compound & symmetry & system & experiment & method & remark & result \\
\hline
InGa2AlSe6 & R3 & neutral Ga vacancy (site 1 of 2), pure-element reservoirs, 30-atom supercell & - & PBE+D3 & doubtful: it includes the strain energy of another functional's geometry & defect formation energy 3.00 eV \\
Ti2CoNiSi2 & Pmn21 & - & - & PET-OMat-S (machine-learned potential) & without LO-TO splitting & highest phonon wavenumber at q = 0 (without LO–TO splitting) 425 cm^-1 \\
BiSbTe3 & R3m & sheet, 2 layers & - & PBE+D3(BJ) & - & cleavage energy 0.47 J/m^2 \\
Hf2ZrSnSe4Te3S & - & nanosheet & - & PBE & doubtful & E_vac − EF 5.16 eV \\
NbMoS4 & - & nanosheet & - & PBE & - & a-axis lattice constant 3.279 Å; cell length b 5.682 Å; average distance from each atom to its closest neighbor 2.431 Å; out-of-plane distance between the outermost atoms 3.122 Å; mean interatomic distance between niobium and its 6 nearest neighbouring atoms 2.463 Å \\
SbPO4 & P2_1/m & nanosheet, 1 monolayer & - & r2SCAN+D3(BJ) & - & E_vac − E_VBM 6.98 eV \\
(10-10) ZrN surface & P6_3/mmc & thickness t = 8.2 Å & ZrN (Fm-3m): work function = 3.9 eV & PBEsol & - & E_vac − EF 3.97 eV \\
CdMnCl4 & P2/m & - & - & HSE06 & - & calculated band gap 4.26 eV \\
ordered Ge0.75Sn0.25 & P-4m2 & neutral interstitial Li atom, supercell of 32 atoms, under germanium-rich conditions & - & optB88-vdW & doubtful: it includes the strain energy of another functional's geometry & defect formation energy 0.11 eV \\
NbN & I41md & (110) surface, 5.1 Å film & - & PBEsol & - & CBM depth below vacuum 2.94 eV \\
(111) α-Li2O surface & - & thickness t = 16.0 Å & - & PBEsol & - & CBM depth below vacuum 1.00 eV \\
4H-Ge & - & - & a = 3.99, c = 13.107 Å (4-layer polytype, powder X-ray diffraction refinement) & PBEsol & - & a-axis lattice constant 4.009 Å; cell length c 13.13 Å \\
(100) CeCo2Si2 surface & I4/mmm & thickness t = 5.8 Å & - & PBE & doubtful: it includes the strain energy of another functional's geometry & specific surface energy 1.89 J/m^2 \\
Mg3Zn5S8 & Pm & neutral Mg vacancy (site 3 of 3), 32-atom cell, from the pure elements & - & PBEsol & doubtful & defect formation energy 5.60 eV \\
(110) InP surface & - & thickness t = 4.2 Å & electron affinity = 4.4 eV ((110) face, derived from the photoelectric threshold) & PBEsol+D3(BJ) & - & CBM depth below vacuum 3.72 eV \\
Cd4Se3S & P-43m & neutral S-on-Se antisite, 32-atom cell & - & HSE06@PBE & - & calculated widest band gap in the vicinity of the Fermi level 1.509 eV; calculated highest occupied to lowest unoccupied eigenvalue gap 1.509 eV \\